In experiments on LaCo2P2 (I4/mmm), the highest zone-centre phonon is 347.6 cm⁻¹ (single crystal, Raman).
Task: estimate the PBEsol result for ThCr2Si2-type LaCo2P2 (remark: without LO-TO splitting).
Answer: highest phonon wavenumber at q = 0 (without LO–TO splitting) 386 1/cm

In the lab, FeGa2S4 (P-3m1) shows a volume of 19.91 Å³/atom (diffraction).
Task: estimate the MACE-MPA-0 (machine-learned potential) result for iron thiogallate (space group P-42m) (remark: not the ground state).
Answer: volume 21.5 Å^3/atom

Task: estimate the SevenNet-l3i5 (machine-learned potential) result for Ni2CuAl (space group P4/mmm) (remark: without LO-TO splitting).
Answer: highest phonon wavenumber at q = 0 (without LO–TO splitting) 317 1/cm

Task: estimate the HSE06+D3 result for Li2SnI6 (space group R-3).
Answer: calculated density 4.671 g cm⁻³, avg. NN distance r_NN 2.886 Å, lattice constant a 7.243 Å, unit cell dimension c 20.98 Å and average of the 6 shortest interatomic distances from the Sn site 2.866 Å

Q: What does HSE06 give for Cd2HgZnSe4 (space group Amm2)?
A: The calculated bandgap energy is 1.09 eV.

Q: What does r²SCAN+rVV10 give for Mg2HgZnS4 (space group I-42m)?
A: The calculated bandgap energy is 2.15 eV.

Task: estimate the BLYP result for Ta2ZrCN2 (space group P3m1).
Answer: calculated bandgap energy 0.00 eV

Q: What does PET-OMAD-S (machine-learned potential) give for ScP2 (space group P6/mmm) (remark: without LO-TO splitting)?
A: The highest phonon wavenumber at q = 0 (without LO–TO splitting) is 216 1/cm.

Task: estimate the LDA result for Y4Ga2N (space group I4/mmm).
Answer: formation energy per atom -0.99 eV atom⁻¹

Q: What does SevenNet-0 (machine-learned potential) give for Ba2InPO6 (space group Fm-3m)?
A: The aggregate compressional wave velocity V_P is 6.023 km s⁻¹, the transverse wave speed c_T in a polycrystalline solid is 3.450 km s⁻¹ and the θ_D from elastic constants is 486.1 K.

Q: What does PBE0 give for cubic manganese hexafluorozirconate (+0.5% (001) biaxial strain)?
A: The volume is 17.7 Å^3/atom.

Q: What does CHGNet 0.3.0 (machine-learned potential) give for NiCu2 (space group P-3m1) (under uniaxial strain of +1.5% in the [11-20] direction)?
A: The lowest q = 0 optical phonon frequency ν_opt (minus sign if imaginary) is 74.10 1/cm.

Task: estimate the LDA result for Cu2CrS4 (space group P-42m) (-2% (001) biaxial strain).
Answer: lowest q = 0 optical phonon frequency ν_opt (minus sign if imaginary) 94.35 1/cm

Q: What does HSE06 give for Al2Si2O7 (space group C2/m)?
A: The volume is 9.7 Å^3/atom.

Q: What does r2SCAN give for Nb2Fe3Sn2 (space group R3m)?
A: The calculated min. direct gap is 0.924 eV.

Task: estimate the r2SCAN result for LiAuTe2 (space group P3m1).
Answer: calculated density 6.582 g cm⁻³, avg. NN distance r_NN 2.673 Å, lattice constant a 4.021 Å, unit cell dimension c 8.274 Å and average of the 4 shortest interatomic distances from the Li site 2.768 Å

Task: estimate the r2SCAN result for ZnCo3Al2 (space group P4/mmm) (constrained to the MgCo3Al2 lattice).
Answer: avg. NN distance r_NN 2.475 Å and average of the 14 shortest interatomic distances from the Zn site 2.671 Å

Q: What does MS-B86bl give for CdO (space group Fm-3m) (+1.2% biaxial strain in the (001) plane)?
A: The density of states N(E) averaged over approximately E_F ± 0.2 eV is 0.200 states/eV per atom, the average Fermi velocity is 2.138 10⁵ m/s, the strain energy per atom is 1.922 meV atom⁻¹ and the average in-plane stress (σ_xx + σ_yy)/2 (tensile > 0) is 2.018 GPa.

Task: estimate the r2SCAN result for SnGeSiO6 (space group P312) (-4.5% (0001) biaxial strain).
Answer: low-frequency dielectric constant 10.5

Task: estimate the PBEsol result for ordered InP0.8Sb0.2 (space group Cm).
Answer: calculated bandgap energy 0.00 eV

Q: What does PBEsol give for CdSiN2 (space group I-42d) (P = 10 GPa)?
A: The volume is 11.2 Å^3/atom.

Task: estimate the BEEF-vdW result for Sc4TiVNi6 (space group C2/m) (P = 10 GPa).
Answer: volume 14.1 Å^3/atom

Task: estimate the optB86b-vdW result for Zr2RuHg (space group P4/mmm).
Answer: volume 19.3 Å^3/atom

Q: What does PET-MAD-S 1.6 (machine-learned potential) give for Ba2PoTe (space group P4/mmm)?
A: The volume is 44.7 Å^3/atom.